First-principles data

With r²SCAN + SOC, we obtain for hole-type charge carriers in Ag2Al2TeSe3 (C2) a highest power factor over relaxation time (with a coefficient of at least 100 microvolt per K, 300 K) of 15 ×10¹⁰ W/(m K² s). Calculations on BiCoSbO6 (P42nm) (T/K = 300) with r²SCAN+U yield a lattice thermal conductivity within one 100 nm grain (a) of 8.1 W/(m K), a lattice thermal conductivity within one 100 nm grain (b) of 8.1 W/(m K) and a lattice thermal conductivity within one 100 nm grain (c) of 7.0 W/(m K). With r²SCAN+rVV10, we obtain for Na3BaSr2Sb3 (Amm2) (T/K = 600) a frequency below which heat is carried (50%) of 43 cm-1 and a frequency below which heat is carried (90%) of 81 cm-1. Calculations on Sr2Mn3O8 (C2/m) (T/K = 600) with r²SCAN+U yield a lattice thermal conductivity (a) of 4.7 W/(m K), a lattice thermal conductivity (b) of 5.3 W/(m K) and a lattice thermal conductivity (c) of 6.7 W/(m K). Calculations on Sr2ZnBiSb (Cmc21) with r²SCAN+rVV10 and r²SCAN yield a mean longitudinal polar phonon of 18 meV. With r2SCAN, we obtain for CdBeS2 (I-42d) a percent change of axes for 1 percent of volume (a) of 0.26 and a percent change of axes for 1 percent of volume (c) of 0.48. Calculations on Sr2ZnSi2O7 (strontium zinc silicate) (P-421m) with r2SCAN (remark: without LO-TO splitting) yield a highest zone-center phonon of 1008 cm⁻¹. Experimentally, it has a highest zone-centre phonon of 1007 cm⁻¹ (powder, FT-IR absorption in KBr discs). With r²SCAN + SOC, we obtain for n-type carriers in Ba2YNbO6 (BYNO) (Fm-3m) a highest power factor over relaxation time (300 K) of 37 ×10¹⁰ W/(m K² s), a highest power factor over relaxation time (600 K) of 72 ×10¹⁰ W/(m K² s) and a highest power factor over relaxation time (900 K) of 100 ×10¹⁰ W/(m K² s).